DFT-PBE gives the tantalum niobium carbide Ta5NbC6 (space group P-6) (at a pressure of 6 GPa) a density of electronic states g(E) within roughly 0.4 eV on either side of the Fermi level of 0.499 states/eV per atom. DFT-PBEsol predicts that Ni7IrGe2Si6 (space group Pm) has a density of electronic states g(E) within roughly 0.4 eV on either side of the Fermi level of 0.299 states/eV per atom. GFN1-xTB (tight binding) predicts that SbB5N6 (space group Amm2) (cell parameters taken from AlB5N6) (remark: doubtful: it relaxed to a cell whose proportions differ from the given one's by over 8%) has a density of electronic states g(E) within roughly 0.4 eV on either side of the Fermi level of 0.335 states/eV per atom. DFT-r2SCAN predicts that the tungsten molybdenum vanadium sulfide WMo2VS8 (space group Imm2) (-1.2% (010) biaxial strain) has a density of electronic states g(E) within roughly 0.4 eV on either side of the Fermi level of 0.238 states/eV per atom. DFT-PBE gives the zirconium molybdenum nitride ZrMo2N3 (space group C2/m) (cell parameters taken from ZrNb2N3) a density of electronic states g(E) within roughly 0.4 eV on either side of the Fermi level of 0.600 states/eV per atom. TPSS predicts that Ti3MoAl8 (space group Amm2) (-1.5% uniaxial strain along [100]) has a density of electronic states g(E) within roughly 0.4 eV on either side of the Fermi level of 0.547 states/eV per atom. Experiment gives SrRuO3 (Pnma) an ordered moment of 1.4 μB (for Ru, neutron powder diffraction). WC predicts that the strontium ruthenium oxide SrRuO3 (space group P4/mmm) has a density of electronic states g(E) within roughly 0.4 eV on either side of the Fermi level of 0.696 states/eV per atom and a maximum spin magnetic moment on a single atom of 0.866 Bohr magnetons. DFT-PBEsol gives CeC3O6H3 (space group R3m) ((0001) plane strained biaxially by +2%, remaining dimensions unchanged) (remark: doubtful) a density of electronic states g(E) within roughly 0.4 eV on either side of the Fermi level of 0.502 states/eV per atom. vdW-DF-cx gives ordered PtS0.5Se1.5 (space group P2/m) a density of electronic states g(E) within roughly 0.4 eV on either side of the Fermi level of 0.207 states/eV per atom and an energy per atom referenced to the P21/m atomic arrangement of 2.381 meV per atom. SCAN gives InLiO (space group P4/mmm) a density of electronic states g(E) within roughly 0.4 eV on either side of the Fermi level of 0.142 states/eV per atom. DFT-PBEsol gives Ni2Co2SiGe (space group Pm) (+0.75% uniaxial strain parallel to [001]) a density of electronic states g(E) within roughly 0.4 eV on either side of the Fermi level of 0.752 states/eV per atom, a total energy per atom referenced to zero strain of 0.452 meV per atom and a uniaxial tensile stress (negative in compression) of 1.690 GPa. DFT-PBE gives Mo4Cr2CN5 (space group P3m1) (-3.6% biaxial strain in the (0001) plane) a density of electronic states g(E) within roughly 0.4 eV on either side of the Fermi level of 0.505 states/eV per atom. DFT-PBEsol gives the tantalum tungsten molybdenum nitride TaW2Mo3N6 (space group P3m1) (+1.5% (11-20) biaxial strain) a density of electronic states g(E) within roughly 0.4 eV on either side of the Fermi level of 0.678 states/eV per atom, a total energy per atom referenced to zero strain of 6.626 meV per atom and a mean in-plane stress σ_∥ (positive = tensile) of 6.123 GPa. SCAN gives the titanium tantalum niobium carbide Ti3Ta2NbC6 (space group P3m1) a density of electronic states g(E) within roughly 0.4 eV on either side of the Fermi level of 0.271 states/eV per atom. DFT-PBE predicts that the titanium tantalum carbide TiTaC2 (space group P2/m) has a density of electronic states g(E) within roughly 0.4 eV on either side of the Fermi level of 0.294 states/eV per atom. DFT-PBE gives WV3S4Se4 (space group P-6m2) a density of electronic states g(E) within roughly 0.4 eV on either side of the Fermi level of 0.349 states/eV per atom, an electron spin polarization in an energy window around E_F of -13.92 % and a maximum spin magnetic moment on a single atom of 1.016 Bohr magnetons. DFT-PBE predicts that HfCo6Ge6 (space group P6/mmm) (-2% uniaxial strain along [11-20]) has a density of electronic states g(E) within roughly 0.4 eV on either side of the Fermi level of 0.675 states/eV per atom. DFT-r2SCAN predicts that the tungsten aluminum sulfide W4AlS8 (space group F-43m) has a density of electronic states g(E) within roughly 0.4 eV on either side of the Fermi level of 0.508 states/eV per atom. DFT-PBE predicts that the tantalum niobium nitride Ta5NbN6 (space group P-6) has a density of electronic states g(E) within roughly 0.4 eV on either side of the Fermi level of 0.124 states/eV per atom. DFT-r2SCAN gives MgGeFe4O8 (space group F-43m) (spins ferromagnetic) a density of electronic states g(E) within roughly 0.4 eV on either side of the Fermi level of 0.392 states/eV per atom, an electron spin polarization in an energy window around E_F of -99.93 % and a maximum spin magnetic moment on a single atom of 3.912 Bohr magnetons. DFT-PBEsol predicts that Cu2In2HfSnO8 (space group Imm2) has a density of electronic states g(E) within roughly 0.4 eV on either side of the Fermi level of 0.273 states/eV per atom, an electron spin polarization in an energy window around E_F of -29.76 % and a maximum spin magnetic moment on a single atom of 0.147 Bohr magnetons. WC predicts that the barium zirconium lead oxide Ba3ZrPb2O9 (space group P4/mmm) (remark: doubtful) has a density of electronic states g(E) within roughly 0.4 eV on either side of the Fermi level of 0.059 states/eV per atom. DFT (LDA) gives SbB2N3 (space group Cm) (cell parameters taken from AlB2N3) a density of electronic states g(E) within roughly 0.4 eV on either side of the Fermi level of 0.095 states/eV per atom. PBE+SOC gives the hafnium nickel silicide Hf3Ni2Si3 (space group Cmcm) (+1% (001) biaxial strain) a density of electronic states g(E) within roughly 0.4 eV on either side of the Fermi level of 0.474 states/eV per atom. DFT-PBEsol predicts that W2V2Ge3Si5 (space group Pm) has a density of electronic states g(E) within roughly 0.4 eV on either side of the Fermi level of 0.324 states/eV per atom. DFT-r2SCAN gives In (space group R-3m) a density of electronic states g(E) within roughly 0.4 eV on either side of the Fermi level of 0.382 states/eV per atom. DFT-r2SCAN gives the tungsten molybdenum nitride W5Mo2N7 (space group P-6m2) (under uniaxial strain of +2% in the [0001] direction, other dimensions fixed) a density of electronic states g(E) within roughly 0.4 eV on either side of the Fermi level of 0.522 states/eV per atom, a total energy per atom referenced to zero strain of 7.539 meV per atom and a uniaxial tensile stress (negative in compression) of 11.95 GPa. DFT-PBEsol predicts that WNbAlN3 (space group P-62m) has a density of electronic states g(E) within roughly 0.4 eV on either side of the Fermi level of 0.284 states/eV per atom. In experiments on unstrained Fe (γ (fcc), Fm-3m), the ordered moment is 0.7 μB (for Fe, approximate, metastable γ-Fe at low temperature). DFT-PBE gives Fe (space group I4/mmm) (+2.25% shear deformation between [100] and [001]) a density of electronic states g(E) within roughly 0.4 eV on either side of the Fermi level of 1.283 states/eV per atom, a maximum spin magnetic moment on a single atom of 1.588 Bohr magnetons, a total energy per atom referenced to zero strain of 2.728 meV per atom and a tangential stress of 3.682 GPa. GFN1-xTB (tight binding) gives GaB5N4As2 (space group P3m1) (at a pressure of 4 GPa) a density of electronic states g(E) within roughly 0.4 eV on either side of the Fermi level of 0.098 states/eV per atom. revPBE gives MoRu3 intermetallic (space group P3m1) a density of electronic states g(E) within roughly 0.4 eV on either side of the Fermi level of 0.921 states/eV per atom. DFT-PBE predicts that the cadmium nickel oxide CdNi3O4 (space group C2/m) (+1.5% shear deformation between [100] and [001]) has a density of electronic states g(E) within roughly 0.4 eV on either side of the Fermi level of 0.199 states/eV per atom and a maximum spin magnetic moment on a single atom of 1.550 Bohr magnetons.